MgLiAs (P4/nmm, #129) by PBEsol → lattice constant a 3.929 Å, lattice constant c 6.685 Å, density 3.417 g/cm³, mean distance to the nearest neighbour 2.609 Å, shortest distance between two atoms 2.589 Å
Sc2SeTe2, sheet by PBEsol → lattice constant a 4.004 Å, mean distance to the nearest neighbour 2.765 Å, height between the outermost atoms 6.654 Å, mean distance from Te to its 3 nearest neighbours 2.899 Å
TeS2 (C2, #5) by PBE+D3(BJ) (remark: doubtful) → lattice constant a 7.480 Å
In7GaAs8 (Pmm2) by r2SCAN → lattice constant a 4.282 Å, lattice constant b 8.568 Å, lattice constant c 12.10 Å
Co3NiSi8 (Pm-3m) by LDA → lattice constant a 5.295 Å
Zn2CdO3 (P3m1, #156) by PBEsol → lattice constant a 3.309 Å, lattice constant c 16.68 Å
FePd (R-3m), Co substituting for Fe, 1 in 16 by PBE → lattice constant a 2.714 Å, lattice constant c 13.04 Å, mean distance from the doped site to its 12 nearest neighbours 2.685 Å, change in volume per atom -0.230 %
CuPt-ordered GaInP2, +1.5% biaxial strain in the (0001) plane ({111} of the parent cubic lattice) by PBE → lattice constant a 4.114 Å, lattice constant c 19.79 Å
Cd3F2Br4 (I4/mmm, #139) by PBEsol → lattice constant a 7.917 Å, lattice constant c 8.469 Å, density 4.348 g/cm³, mean distance to the nearest neighbour 2.410 Å, shortest distance between two atoms 2.117 Å
smithsonite (ZnCO3) (R-3c, #167) by PBEsol → lattice constant a 4.665 Å, lattice constant c 14.88 Å; vs measured: a = 4.653, c = 15.026 Å (smithsonite)
Ga2InAu2 (P63/mmc, #194), cadmium substituting for indium, substitution level 1/6 by r2SCAN → lattice constant a 4.215 Å, lattice constant c 13.07 Å, mean distance from the doped site to its 6 nearest neighbours 2.856 Å, change in volume per atom -0.162 %
γ-Si3N4 (Fd-3m), Ce substituting for Si (4-fold site), 16.7% Ce by PBE → lattice constant a 8.194 Å, mean distance from the doped site to its 4 nearest neighbours 2.077 Å, change in volume per atom 16.48 %
SnAgLi2 (Fm-3m, #225) by r2SCAN → lattice constant a 6.467 Å; vs measured: a = 6.565 Å (diffraction)
Sn2S2SeTe (P3m1), I substituting for Te, under +1% of biaxial strain in the (0001) plane (on the ordered crystal's own axes), 1 in 4 by PBE+D3(BJ) → lattice constant a 3.837 Å, lattice constant c 12.03 Å, mean distance from the doped site to its 3 nearest neighbours 3.090 Å, change in volume per atom 0.809 %
CdHg3Te4 (Pmm2), Ga substituting for Hg (site 1 of 4), 1 in 12 by r2SCAN → lattice constant a 4.625 Å, lattice constant b 18.81 Å, lattice constant c 6.512 Å, mean distance from the doped site to its 4 nearest neighbours 2.694 Å, change in volume per atom -0.319 %
θ-TaN (P-6m2) by r2SCAN → lattice constant a 2.936 Å, lattice constant c 2.885 Å, density 15.03 g/cm³, mean distance to the nearest neighbour 2.226 Å, mean distance from N to its 6 nearest neighbours 2.226 Å; vs measured: a = 2.936, c = 2.886 Å (WC type); TaN (ε, hexagonal B35): density 14.3 g/cm³
NiScSi (Pnma, #62) by PBE → lattice constant a 6.433 Å, lattice constant b 4.014 Å, lattice constant c 6.961 Å; vs measured: a = 6.392 Å (powder, Guinier X-ray diffraction, on the paper's own axes)
AlGa2As3 (P3m1, #156) by PBE → lattice constant a 4.072 Å, lattice constant c 9.965 Å, density 4.540 g/cm³, mean distance to the nearest neighbour 2.490 Å, shortest distance between two atoms 2.484 Å
MoRe3S4Te4 (R3m) by r2SCAN → lattice constant a 7.138 Å, lattice constant c 17.86 Å
AuBe5-type ZrNi5 (F-43m) by PBEsol → lattice constant a 6.606 Å; vs measured: a = 6.707 Å (AuBe5 type, powder)
CuTi2 (I4/mmm, #139), gold substituting for copper, 20% Au-doped by r2SCAN → lattice constant a 2.941 Å, lattice constant c 10.85 Å, mean distance from the doped site to its 12 nearest neighbours 2.825 Å, change in volume per atom 2.561 %
NiPtTi2Si2 (Pmn21, #31) by r2SCAN → lattice constant a 3.717 Å, lattice constant b 6.240 Å, lattice constant c 7.193 Å
Rh3LaB2 (P6/mmm, #191) by r2SCAN → lattice constant a 5.490 Å, lattice constant c 3.141 Å; vs measured: a = 5.484, c = 3.139 Å (hexagonal kagome-layered structure, powder X-ray diffraction refinement)
Zr4HfO10 (I4/m, #87), vanadium substituting for hafnium, substitution level 1/4 by PBE → lattice constant a 8.060 Å, lattice constant c 5.099 Å, mean distance from the doped site to its 8 nearest neighbours 2.135 Å, change in volume per atom -0.816 %